Simulation summary

At the DFT (PBEsol) level, a HfSnO$_4$(010) slab (#65) (6.8 Å thick film) shows a computed band gap of 2.68 eV.

According to revTPSS, the (100) facet of BPS$_4$ (boron thiophosphate) (#82) (13.2 Å thick film) has a computed band gap of 2.32 eV. Experiment gives bulk BPS4 (alloy, Ibam) a band gap of 3.3 eV (UV-vis-NIR spectroscopy).

According to B3LYP, CdHgI$_4$ (#115) has a computed band gap of 2.71 eV.

At the DFT (PBE) level, the (110) surface of chalcopyrite MgSiP2 (I-42d) (16.2 Å film) shows a computed band gap of 1.17 eV. In experiments on bulk MgSiP2 (chalcopyrite, I-42d), the band gap is 2.03 eV.

According to HSEsol, Pd2TeSeS2 (#7) (remark: doubtful: the k-points may have missed a band edge, or a crossing of bands) has a computed band gap of 0.63 eV.

At the PBE0 level, Al$_2$SbAs (#115) shows a computed band gap of 2.05 eV.

At the DFT (PBEsol) level, Sc2AlN3 (Cmc21) shows a computed band gap of 0.71 eV.

At the r2SCAN+rVV10 level, a hcp nickel(10$\bar{1}$0) slab (#194) (6.4 Å thick film) shows a computed band gap of 0.00 eV. Measurements on bulk Ni (phase not stated) find a band gap of 0 eV (a metal, no gap).